DFT results

Formula & Symmetry & experimental value & Functional & Remark & Result \\
\hline
rock-salt barium monoselenide & - & - & B3LYP & - & elastic constant C$_{33}$ 75.5 GPa; elastic constant C$_{44}$ 17.2 GPa; elastic constant C$_{66}$ 17.2 GPa \\
MnGeO3 & Pbca & - & SCAN & - & E$_{form}$ -1.84 eV/atom \\
Cu2ZnSnS4 & I-4 & a = 5.411, c = 10.831 Å (powder, XRD) & r2SCANh & - & lattice parameter a 5.413 Å; length of lattice vector c 10.818 Å \\
wolframite nickel tungsten oxide & - & formation enthalpy -1128 kJ/mol (298 K) & PBE & - & E$_{form}$ -1.67 eV/atom \\
LiV$_{3}$O$_{8}$ (lithium trivanadate) & P2$_{1}$/m & - & r2SCAN+rVV10 & - & maximum phonon frequency at Γ with the non-analytical term correction 1067 cm^-1 \\
alpha-potassium acid fluoride & - & - & B3LYP & the highest polar mode's & long-wavelength transverse optical (TO) phonon frequency 1343 cm^-1 \\
Be (beryllium) & P6$_{3}$/mmc & volume 8.11 Å³/atom (diffraction) & SCAN & - & volume per atom 7.9 Å3/atom \\
Ba6Al4(B6O13)(B6O14)(BO3)2 & P-1 & - & B3LYP & - & E$_{form}$ -3.03 eV/atom \\
rock-salt LiCl & Fm-3m & formation enthalpy -408.27 kJ/mol, or -2.1157 eV/atom (powder, 298.15 K, solution calorimetry) & BEEF-vdW, with its ensemble's spread & - & E$_{form}$ -1.96 eV/atom \\
brown phase BaNd₂CuO₅ & - & static permittivity 17.6 (ceramic, microwave frequency) & LDA & - & static dielectric constant κ 20.8 \\
HoMnO3 & P63cm & volume 12.43 Å³/atom (diffraction) & PBE & - & volume per atom 12.4 Å3/atom \\
Cr$_{2}$GaC (chromium gallium carbide) & P6$_{3}$/mmc & - & vdW-DF2 & - & spin moment at the Cr site 0.91 Bohr magnetons \\